Simulation summary

crystal	symmetry	system	experimental value	functional	remark	result
VSnSe₄	P2/m	uniaxial [010] strain of -3%	-	rVV10	-	a 5.959 Å; unit-cell parameter b 3.513 Å; unit-cell parameter c 6.875 Å; volumetric mass density 5.612 g/cm^3; nearest-neighbor distance averaged over all atoms 2.578 Å; minimum first-shell distance around V 2.533 Å
PbC	R-3m	-	-	SCAN	doubtful: it includes the strain energy of another functional's geometry	ΔH_f 0.96 eV per atom
ScAlO₃	Cm	+1% (100) biaxial strain	-	PBE	-	strain energy per atom 1.355 meV atom⁻¹; mean biaxial stress (tension positive) 2.068 GPa
Sr₃SiSe	P3m1	under an applied pressure of 4 GPa	-	PBEsol	-	calculated direct band gap 0.399 eV
TiCo₆Pb₃Si₃	P3m1	-	-	PET-OMat-S (machine-learned potential)	-	incompressibility 142 GPa
ordered Zr₀.₂₅Ti₀.₇₅Si	Pm	uniaxially strained by -3.6% along [100], zero transverse strain	-	PBEsol	-	mean density of states in a window of roughly ±0.2 eV centred on E_F 0.271 states/eV per atom; strain energy per atom 20.86 meV atom⁻¹; uniaxial normal stress (compression negative) -12.62 GPa
ordered InP₀.₅As₀.₅	P-4m2	-	-	HSE06	-	calculated direct band gap 0.693 eV
Ga₆AsN₅	P31m	+2.4% (0001) biaxial strain	-	GFN1-xTB (tight binding)	-	strain energy per atom 9.144 meV atom⁻¹; mean biaxial stress (tension positive) 4.088 GPa
YLuO3	P3m1	-	-	revPBE	-	calculated direct band gap 4.024 eV
SnSeS	P1	-0.5% biaxial strain in the (001) plane	-	PBE+D3(BJ)	-	volume per atom 24.0 Å^3/atom
Zn2InGaO5	P63/mmc	-	band gap 3.16 eV (powder, diffuse reflectance)	HSE06@PBE	doubtful: the step to a band edge, which was taken from another method's bands, may not hold here	calculated band gap 2.85 eV
ScIn3O6	Cm	-	-	LAK	-	calculated direct band gap 2.491 eV
MgCdZn2Te4	Cm	-	-	PBE	-	minimum first-shell distance around Te 2.679 Å; d_max from Te to its first coordination shell 2.856 Å
Ca₂ZrHfO₆	P4/mmm	-	-	PBE	without LO-TO splitting	highest Γ-point phonon frequency 842 cm⁻¹
Sc₂FeAlO₆	C2/m	-	-	PBEsol	-	ΔH_f -2.54 eV per atom
NbCu	P-6m2	-	-	PBEsol	-	volumetric mass density 8.759 g/cm^3; nearest-neighbor distance averaged over all atoms 2.726 Å; a 2.726 Å; unit-cell parameter c 4.608 Å; mean bond length between the Nb site and its 12 nearest neighbours 2.758 Å